First-principles data

| Compound | Space group | System | Functional | Result | measured |
|---|---|---|---|---|---|
| NbMoC | Fdd2 | - | r2SCAN meta-GGA | shear modulus 142 GPa; tensile modulus 364 GPa | - |
| SrLaAu3 | Cmcm, #63 | (111) surface | r2SCAN meta-GGA | E_surf 0.7 J m⁻² | - |
| FeCo | P4/mmm, #123 | spin polarisation off | r2SCAN meta-GGA | volume per atom 10 Å3/atom | FeCo (Pm-3m): volume 11.66 Å³/atom (diffraction) |
| Ca2PbSnTe4 | R-3m | light: sun, lifetime: 1, gap: HSE06, bands: semilocal | AMSET (on r2SCAN's bands) | electron mobility μ_n in the solar cell 34.4 cm²/Vs; hole mobility in the cell 54.7 cm²/Vs | - |
| Ag2GaAlO4 | P-3m1, #164 | - | r2SCAN meta-GGA | total magnetic moment per atom 0.0 μB per atom | - |
| stannic fluoride | I4/mmm, #139 | - | r2SCAN+rVV10 | heat of formation -2.7 eV/atom | formation enthalpy -1188 kJ/mol, or -2.463 eV/atom (298.15 K) |
| RbK2Ag3P2 | R-3m | - | r2SCAN+rVV10 | total magnetic moment per atom 0.0 μB per atom | - |
| WO(PO4) | P21, #4 | - | r2SCAN+U+rVV10 | shear modulus 54 GPa; tensile modulus 126 GPa | - |